Experiment gives bulk MgTe (β, wurtzite, P63mc) a band gap of 3.49 eV (direct). We ran PBE0@PBE on a (11-20)-oriented surface of wurtzite MgTe (No. 186) (9.1 Å thick film) and found that its calculated smallest direct gap is 4.164 eV.
We ran LDA on a two-dimensional structure of orthorhombic WMoTe4 (No. 51) (1-layer) and found that its calculated smallest direct gap is 1.100 eV.
In the lab, bulk InN (zincblende, F-43m) shows a band gap of 0.61 eV (direct). When the (110) surface of InN (F-43m) (5.3 Å film) is calculated with HSE06, the calculated smallest direct gap is 1.472 eV.
Experiment gives bulk P0.5As0.5 (alloy, Cmce) a band gap of 0.26 eV (absorption edge from polarised infrared reflection). We ran r²SCAN+D3(BJ) on a two-dimensional structure of monoclinic AsP (No. 5) (thickness of 2 layers) and found that its calculated smallest direct gap is 0.428 eV.
We ran HSE06 on InGa2As3 (I-4m2) and found that its calculated smallest direct gap is 0.581 eV.
When monoclinic HfSnO4 (No. 11) is calculated with PBE0@PBE, the calculated smallest direct gap is 5.109 eV.
When a (100)-oriented surface of orthorhombic HfTiO4 (No. 31) (7.8 Å thick film) is calculated with PBE, the calculated smallest direct gap is 3.836 eV.
As measured, ZnTiO3 (R-3) has a band gap of 3.1 eV. We ran r2SCAN on orthorhombic ZnTiO3 (No. 33) and found that its calculated smallest direct gap is 3.195 eV.
When a two-dimensional structure of monoclinic Ge4S2SeTe (No. 6) (1-layer) is calculated with GLLB-SC, the calculated smallest direct gap is 1.017 eV.
When the (001) surface of NaMgF3 (Pnma) (5.4 Å film) is calculated with PBEsol, the calculated smallest direct gap is 5.670 eV.
When rhombohedral SnBiSbTe4 (No. 160) is calculated with HSE06, the calculated smallest direct gap is 0.478 eV.
Experiment gives bulk ZrO2 (monoclinic, P21/c) a smallest direct gap of 5.3 eV (electron energy loss spectroscopy). We ran LDA on a (110)-oriented surface of anatase-type ZrO2 (No. 141) (4.2 Å thick film) and found that its calculated smallest direct gap is 2.734 eV.
Experiment gives bulk InP (zincblende, F-43m) a band gap of 1.41 eV (0 K). When a (110)-oriented surface of InP (8.4 Å thick film) is calculated with HSE06@PBE, the calculated smallest direct gap is 1.805 eV.
Experiment gives GaAlO3 (alloy, R-3c) a band gap of 6.45 eV (film, XPS energy-loss onset). We ran HSE06@PBE on a (010)-oriented surface of monoclinic GaAlO3 (No. 9) (11.2 Å thick film) and found that its calculated smallest direct gap is 4.944 eV.
Experimentally, BN (hexagonal (layered), P63/mmc) has a smallest direct gap of 6.42 eV (film, 300 K, photocurrent excitation spectroscopy). When a sheet of BN (P-6m2) (4 layers) is calculated with non-SCC DFTB+LJ (tight binding), the calculated smallest direct gap is 3.928 eV.
When monoclinic Mo2S3Se (No. 11) is calculated with HSE06@PBE, the calculated smallest direct gap is 1.847 eV.
In experiments on bulk CdTe (cubic, F-43m), the band gap is 1.45 eV. We ran PBE0@PBE on a (110)-oriented surface of CdTe (9.4 Å thick film) and found that its calculated smallest direct gap is 2.743 eV.
Experimentally, bulk BAs (zinc blende, F-43m) has a smallest direct gap of 4.12 eV (300 K, spectroscopic ellipsometry). When a (110)-oriented surface of zinc blende BAs (8.5 Å thick film) is calculated with HSE03, the calculated smallest direct gap is 1.896 eV.
When the (100) surface of CdZn2S2Se (Imm2) (6.0 Å film) is calculated with revPBE, the calculated smallest direct gap is 2.248 eV.
We ran r2SCAN on the (010) surface of SnPb2S3 (Immm) (8.8 Å film) and found that its calculated smallest direct gap is 0.802 eV.
When a two-dimensional structure of monoclinic HfZr2TiSe8 (No. 10) (1-layer) is calculated with rev-vdW-DF2 (remark: doubtful: the gap is so narrow that the bands may be crossed or inverted), the calculated smallest direct gap is 0.090 eV.
We ran PBE on a (010)-oriented surface of wolframite-type InVO4 (No. 13) (5.7 Å thick film) and found that its calculated smallest direct gap is 2.051 eV.
We ran PBEsol+D3 on the (110) surface of Na2ZnGeO4 (C2221) (10.9 Å film) and found that its calculated smallest direct gap is 2.679 eV.
In the lab, bulk CdZnSe2 (alloy, F-43m) shows a band gap of 2.1 eV (experimental value quoted from Adachi's 2009 compilation). When the (11-20) surface of CdZnSe2 (P3m1) (4.1 Å film) is calculated with HSE06@PBE, the calculated smallest direct gap is 3.290 eV.